First-principles data

CaCr$_2$P$_2$ (101) [#139], P termination above Cr
functional: r²SCAN
surface energy: 1.16 J/m2

CaZnOS [P63mc], N on O's site, in the growth that favours it most
functional: r²SCAN with HSE06 band edges
charge-state +1 formation energy (E$_F$ at the VB maximum): 2.41 eV
charge-state 0 formation energy (E$_F$ at the VB maximum): 2.89 eV
charge-state -1 formation energy (E$_F$ at the VB maximum): 4.74 eV

cesium hexafluoroaurate (11-20) [#148], F termination above F and F, from the bulk band edges
functional: r²SCAN
E$_{vac}$ − E$_{CBM}$: 6.32 eV

silver metasilicate (011) [#19], Ag termination above a half-occupied layer of Ag and O
functional: r²SCAN
surface energy: 0.72 J/m2

neodymium gallium borate [#155], boron vacancy, Wyck. 9e, frac. coords [0.44, 0, 0.5]
functional: r²SCAN with HSE06 band edges
unpaired-electron count n$_{unp}$ at a net charge of +3: 0.00
unpaired-electron count n$_{unp}$ at a net charge of +2: 1
unpaired-electron count n$_{unp}$ at a net charge of +1: 0.00
unpaired-electron count n$_{unp}$ at a net charge of 0: 1
unpaired-electron count n$_{unp}$ at a net charge of -1: 0.00
unpaired-electron count n$_{unp}$ at a net charge of -3: 0.00

ordered ZnSn$_{0.5}$Si$_{0.5}$As$_2$ (101) [#82], a half-occupied layer of Zn termination above As
functional: r²SCAN
avg. surface energy γ$_s$: 0.83 J/m2
azimuthally averaged mean surface stress (tensile > 0): 0.7 N/m

Mg$_2$Au$_3$Zn (001) [#123], a half-occupied layer of Zn termination above Au
functional: r²SCAN
surface energy: 1.14 J/m2

Dy$_2$Mo$_3$Si$_4$ (100) [#14], Si termination above Dy
functional: r²SCAN
outward shift δz of outer Si atoms with respect to mid-slab: -0.03 Å

cristobalite-type boron arsenate [#82], molybdenum-on-arsenic substitution
functional: r²SCAN with HSE06 band edges
trap level E$_t$ − E$_v$ (1+/0): 3.90 eV
donor ionization energy (1+/0): 2.96 eV
acceptor ionization energy (0/1−): 4.65 eV
trap depth E$_c$ − E$_t$ (0/1−): 2.21 eV
trap level E$_t$ − E$_v$ (1−/2−): 5.66 eV
trap depth E$_c$ − E$_t$ (1−/2−): 1.20 eV

Ni$_{20}$Ga$_3$B$_6$ [#225], dilute Cu dopant
functional: r²SCAN
remark: it replaces Ga
dissolution energy at saturation: -0.26 eV
volume change ΔV: -1.7 Å³ per solute atom

chalcopyrite CdSiSb$_2$, oxygen-on-antimony substitution, defect formation energy minimized over growth conditions
functional: r²SCAN+rVV10 with HSE06 band edges
charge-state +1 formation energy (E$_F$ at the VB maximum): 2.42 eV
charge-state -1 formation energy (E$_F$ at the VB maximum): 2.99 eV
charge-state -2 formation energy (E$_F$ at the VB maximum): 4.03 eV
charge-state -3 formation energy (E$_F$ at the VB maximum): 4.67 eV

Sn$_6$SiO$_8$ [#186]
functional: r²SCAN
cell volume per atom: 18.3 Å^3/atom
experiment: volume = 18.77 Å³/atom (diffraction)